Ni2ZrTiO6 in R3 was studied in mBJ, where its net magnetic moment μ equals 0.40 μB/atom.
palladium nickel silicide (PdNiSi) in P4_2/mmc was studied in r2SCAN meta-GGA, where its cell volume per atom equals 13.8 A^3/atom.
Within PET-OMat-S (machine-learned potential), ordered SrZn0.5Cd1.5SnSi in C2 (lattice parameters set to Sr2ZnCd3Ge2Si2 values) (remark: without LO-TO splitting) is found to have a highest optical phonon frequency at Γ of 345 1/cm.
intermetallic Ca2Cu2In in Immm (lattice parameters set to Ba2Cu2In values) was studied in r2SCAN meta-GGA (remark: without LO-TO splitting), where its highest optical phonon frequency at Γ equals 142 1/cm.
ordered Ga0.4Al0.6P0.6As0.4 in Imm2 was studied in GFN1-xTB (tight binding), where its compression modulus equals 67 GPa.
copper tin telluride (Cu2SnTe3) in Imm2 was studied in r2SCAN meta-GGA, where its unit-cell parameter a equals 4.362 Å, its lattice parameter b equals 12.98 Å, its c lattice constant equals 6.081 Å, its ρ equals 6.060 g/cm³, its mean nearest-neighbour distance equals 2.610 Å and its shortest Cu–neighbor distance in the first coordination shell equals 2.571 Å. Experimentally, it has a = 4.274, b = 12.833 Å (powder XRD, on the paper's own axes). Experimentally, Cu2SnTe3 (phase not stated) has a density of 6.31 g/cm³ (X-ray).
Fe3N in P6322 was studied in r2SCAN meta-GGA, where its cell volume per atom equals 10.2 A^3/atom. Measurements on it find a volume of 10.58 Å³/atom (diffraction).
ZrCaP2O8 in C2/m was studied in MACE-MPA-0+D3(BJ) (machine-learned potential), where its cell volume per atom equals 13.3 A^3/atom.
Within r²SCAN+D3(BJ), β-GaSe in P63/mmc (-1.5% uniaxial strain along [1-100]) is found to have an average strain perpendicular to the loading direction of 0.332 %.
Within PET-OMat-S (machine-learned potential), ordered Zr0.5Ti0.5Al3 in P-6m2 is found to have an elastic stiffness coefficient c44 of 64.17 GPa, a ν (Hill average) of 0.257, a polycrystalline longitudinal sound velocity of 6.803 km/s, a transverse sound velocity vt of the polycrystalline aggregate of 3.892 km/s and a ΘD (elastic) of 503.3 K.
Within r2SCAN meta-GGA, Sn4PbSeTe4 in I4mm (+2% equibiaxial strain in (100)) is found to have a c lattice constant of 32.70 Å, a ρ of 6.347 g/cm³, a mean nearest-neighbour distance of 2.970 Å, a shortest Te–neighbor distance in the first coordination shell of 2.982 Å, a longest center-to-vertex distance in the Te coordination polyhedron of 3.743 Å and a relative change in the (100) interplanar spacing of -1.269 %.
Within LAK, Mo2CP in P63/mmc (on the lattice of V2CP) (remark: doubtful) is found to have a D(E) averaged from about 0.2 eV below to about 0.2 eV above EF of 0.473 states/eV per atom.